Simulation summary

When Mg₂CdZnS₄ [#8] is calculated with DFT (PBEsol), the computed band gap is 2.04 eV. We ran r²SCAN+D3(BJ) on Ti₂Re₂S₇Te [#6] and found that its computed band gap is 0.00 eV. We ran HSE06+D3 on C₁₄H₁₂F₄Br₂N₂ [#14] and found that its density is 1.923 g/cm³, its mean distance to the nearest neighbour is 1.253 Å, its lattice constant a is 10.75 Å, its lattice constant b is 5.498 Å and its mean distance from the Br site to its first shell of neighbours is 1.866 Å. When Zn₃HgSe₄ [#25] is calculated with Stillinger-Weber (force field), the bulk modulus is 63 GPa. We ran AM05 on Mg₂LaTaO₆ [#148] (+3% [11-20] uniaxial strain) (remark: doubtful) and found that its hole mass (harmonic mean over directions) is 2.563 m_e. We ran PET-OMat-S (machine-learned potential) on Zr2As2Te [Immm] and found that its bulk modulus is 57 GPa. When BaSeBr [#71] is calculated with hybrid DFT (HSE06), the computed band gap is 2.72 eV. When Ta₂Mn₂FeAl [#63] is calculated with hybrid DFT (HSE06), the net moment is 0.92 μB/atom. When CsNaZnS₂ [#15] (-1.5% [100] uniaxial strain) is calculated with DFT (PBEsol), the hole mass (harmonic mean over directions) is 0.777 m_e, the energy relative to the unstrained cell is 0.292 meV/atom and the uniaxial stress, positive in tension is -0.202 GPa. We ran DFT (r2SCAN) on Bi6O8S [R-3] and found that its lattice constant a is 6.851 Å, its lattice constant c is 20.41 Å, its density is 8.488 g/cm³ and its mean distance to the nearest neighbour is 2.189 Å. When HfSSe [C2/m] (at 1.5 GPa) is calculated with rev-vdW-DF2, the volume is 22.5 Å³/atom. When cubic CsPbCl₃ ((001) in-plane biaxial strain of -2%) is calculated with SCAN, the mean electron mass is 0.27 m_e. We ran DFT (r2SCAN) on CsRbLa₂O₄ [#187] (-2% [1-100] uniaxial strain) and found that its onset of strong absorption (10 per μm) is 4.655 eV, its reflectance at 589 nm is 11.18 %, its refractive index at 589 nm is 2.005, its extinction coefficient at 589 nm is 0.000, its refractive index at 193 nm is 2.272 and its extinction coefficient at 193 nm is 0.840. When Sn3GeTe4 [P2/c] (+3% uniaxial strain along [001], other dimensions held) is calculated with mBJ, the median energy of the optical transitions is 1.730 eV. We ran HSE06+D3 on SnGeSSe3 [P21/m] and found that its lattice constant a is 6.298 Å, its lattice constant b is 3.659 Å, its lattice constant c is 12.63 Å, its density is 5.253 g/cm³, its mean distance to the nearest neighbour is 2.528 Å and its β of the conventional cell is 90.31 °. We ran rVV10 on C₈H₄As₂ [#14] and found that its energy of formation is 0.31 eV/atom. We ran DFT (r2SCAN) on AgHgF5 [C2/m] (on the lattice of CuHgF5) and found that its density of states within about 0.2 eV of the Fermi level is 0.542 states/eV per atom. When Zr₂CoAs₂ [#194] is calculated with MS-PBEl, the energy of formation is -1.02 eV/atom. When Ti₂CoPd₂Si₄ [#164] (+0.8% [11-20] uniaxial strain) is calculated with hybrid DFT (HSE06), the computed band gap is 0.00 eV. When Ba₃CaPb₂O₈ [#164] is calculated with HLE17, the mean electron mass is 0.59 m_e. When double perovskite Ba₂FeMoO₆ ((110) in-plane biaxial strain of -1.6%) is calculated with PBEsol+DMFT, the largest lasting moment of a d shell in the paramagnet is 4.726 μB and the largest instantaneous moment of a d shell is 4.753 μB. When PbSn₂S₃ [#164] (-2.25% [1-100] uniaxial strain) is calculated with DFT (r2SCAN), the energy relative to the unstrained cell is 2.626 meV/atom and the uniaxial stress, positive in tension is -1.432 GPa. We ran BLYP on Cs2IrCl2Br4 [I4/mmm] and found that its net moment is 0.10 μB/atom. We ran MACE-MPA-0 (machine-learned potential) on BePb2SnTe4 [P2/m] and found that its volume is 31.0 Å³/atom. We ran DFT-LDA on Nb₃WFe₂ [#123] (spin polarization neglected) and found that its density of states within about 0.4 eV of the Fermi level is 1.091 states/eV per atom. We ran DFT (r2SCAN) on CrMg₃ [#139] and found that its volume is 20.7 Å³/atom. We ran hybrid DFT (HSE06) on Nb₂Mo₅W₅ [#13] ((001) in-plane biaxial strain of +0.5%) and found that its computed band gap is 0.00 eV. We ran hybrid DFT (HSE06) on LiBC₄N₄ [#215] and found that its mean electron mass is 2.15 m_e. We ran TM on Mo₂GaC MAX phase [#194] (+0.75% [11-20] uniaxial strain) and found that its computed band gap is 0.00 eV. Experiment gives unstrained Mo2GaC (P63/mmc) a band gap of 0 eV (a metal, no gap). When FrK₂AgAu₂As₂ [#12] is calculated with DFT (PBEsol), the extinction coefficient at 193 nm is 1.194. When NaSr₃Pd [#107] is calculated with PET-MAD-S 1.6 (machine-learned potential), the energy of formation is -0.21 eV/atom. We ran hybrid DFT (HSE06) on CsNaMnCl4Br2 [I-4m2] and found that its density is 3.176 g/cm³, its mean distance to the nearest neighbour is 2.618 Å, its lattice constant a is 7.251 Å, its lattice constant c is 10.19 Å and its mean distance from the Na site to its 12 nearest neighbours is 3.626 Å.